UFeGa5 (I4/mmm) by HSEsol → max. atomic spin moment ms 2.350 Bohr magnetons
CsRbNiI5 (Imm2) by GGA-PBEsol → max. atomic spin moment ms 0.580 Bohr magnetons
magnesium manganese selenide (MgMnSe2) (P-4m2), 1.5 GPa by LDA → max. atomic spin moment ms 4.380 Bohr magnetons
KFeO6Cl (P312), at 5 GPa by HSE06 → max. atomic spin moment ms 1.890 Bohr magnetons
MnPdSeS3 (Cm), -0.8% uniaxial strain along [010] by LDA → max. atomic spin moment ms 2.636 Bohr magnetons
iron nickel fluoride (FeNiF6) (R-3) by r²SCAN → max. atomic spin moment ms 3.975 Bohr magnetons
Cs2MnF2Cl4 (I4/mmm) by DD-RSH-CAM → max. atomic spin moment ms 3.574 Bohr magnetons
intermetallic Zr2FeZn3 (P63/mmc) by r²SCAN (remark: doubtful) → max. atomic spin moment ms 2.710 Bohr magnetons
chromium hydride (CrH3) (Pm-3m) by GGA-PBEsol (remark: doubtful: differences from other cells or methods may come from unequal k-meshes, smearings or other settings) → max. atomic spin moment ms 1.585 Bohr magnetons
Cu4As6N12O (I-43m), 6 GPa by HSE06 → max. atomic spin moment ms 0.549 Bohr magnetons
calcium rhenium fluoride (CaReF6) (R-3), uniaxial ε_[0001] = -2.4%, ε⊥ = 0 by B1WC → max. atomic spin moment ms 2.599 Bohr magnetons, median of the optical transition energies 13.06 eV
copper manganese titanium sulfide (Cu2MnTiS4) (Fmm2) by HSE06 → max. atomic spin moment ms 4.451 Bohr magnetons
AgFe2SbTe4 (Aem2) by HSE06 → max. atomic spin moment ms 3.343 Bohr magnetons
AgLiMnAsTe4 (I-4) by HSE06 → max. atomic spin moment ms 4.391 Bohr magnetons
RbFeCl3 (Pm-3m), +0.75% uniaxial strain along [001] by SCAN+rVV10 → max. atomic spin moment ms 3.494 Bohr magnetons [expt.: unstrained RbFeCl3 (P63/mmc): ordered moment = 2 μB (for Fe, 1.6 K, neutron powder diffraction)]
PuNTe (P4/nmm) by HSEsol → max. atomic spin moment ms 3.803 Bohr magnetons